In the lab, HfO2 (P21/c) shows a volume of 11.53 Å³/atom (diffraction). With PBE+D3(BJ), we obtain for HfO2 (P63mc) a volume per atom of 13.2 Å3/atom. With SevenNet-l3i5 (machine-learned potential), we obtain for Au1 Gd2 Sn4 (P-4m2, No. 115) ([100] axis strained uniaxially by +1.2%) a strain energy of 0.341 meV per atom and a stress along the uniaxial loading direction (positive for tension) of 0.346 GPa. Calculations on ZnIn2 (I4/mcm) (+2.4% uniaxial strain along [001], other dimensions held) with AM05 yield an electronic density of states near the Fermi level (within about 0.2 eV) of 0.362 states/eV per atom. With DFT-PBEsol, we obtain for Ga1 O3 Sc1 (I4/mcm, No. 140) (lattice parameters set to ScAlO3 values) a nearest-neighbor distance averaged over all atoms of 1.909 angstrom and a mean bond length between the Ga site and its 6 nearest neighbours of 1.869 angstrom. Calculations on Hf1 O4 Si1 (P-3m1, No. 164) (lattice parameters set to GeSiO4 values) with HSE06@PBE yield a calculated direct gap E_g,dir of 5.376 eV. Measurements on Al (Fm-3m) find a volume of 16.41 Å³/atom (diffraction). With DFT-PBE, we obtain for Al (Ia-3d, No. 230) a volume per atom of 23.6 Å3/atom. Calculations on Mg1 O2 Zn1 (Pmn21, No. 31) with DFT-PBEsol yield a lowest zone-center optical phonon frequency (negative if imaginary) of 109.0 cm⁻¹ and an ε_∞ (isotropic average) of 3.761. Calculations on Hf1 N4 Ti3 (C2/m, No. 12) (ε_biax = +1.5% in the (001) plane) with PET-OMat-S (machine-learned potential) yield a strain energy of 6.695 meV per atom and a mean in-plane normal stress in the tension-positive convention of 6.891 GPa. With MACE-MPA-0 (machine-learned potential), we obtain for PdCuSn8 (C222) (-2.4% uniaxial strain along [100]) a strain energy of 2.094 meV per atom and a stress along the uniaxial loading direction (positive for tension) of -1.144 GPa. With PET-MAD-S 1.6 (machine-learned potential), we obtain for GaScAl2O6 (R3) (+2% biaxial strain in the (0001) plane) a strain energy of 11.62 meV per atom and a mean in-plane normal stress in the tension-positive convention of 9.593 GPa. Experiment gives RbGeI3 (Pm-3m) a volume of 43.07 Å³/atom (diffraction). With vdW-DF-cx, we obtain for rhombohedral RbGeI3 (R3m) a volume per atom of 41.0 Å3/atom. With DFT (LDA), we obtain for Re1 Se1 Te1 (P-6m2, No. 187) (lattice parameters set to WSeTe values) a magnetic moment per atom of 0.00 Bohr magnetons per atom. Calculations on InTe (Fm-3m) (at 6 GPa) with DFT-PBE yield an electronic density of states near the Fermi level (within about 0.2 eV) of 0.430 states/eV per atom. Calculations on NiAs-type CrSb (P63/mmc) with DFT-PBE yield a lowest zone-center optical phonon frequency (negative if imaginary) of 127.5 cm⁻¹. With DFT (r2SCAN), we obtain for In1 N3 Sc2 (P-3m1, No. 164) ([0001] axis strained uniaxially by -1%) a strain energy of 1.350 meV per atom and a stress along the uniaxial loading direction (positive for tension) of -3.654 GPa. Calculations on As1 F4 I1 (P4/nmm, No. 129) with DFT (LDA) (remark: doubtful: it relaxed to a cell whose proportions differ from the given one's by over 8%) yield a volume per atom of 17.6 Å3/atom.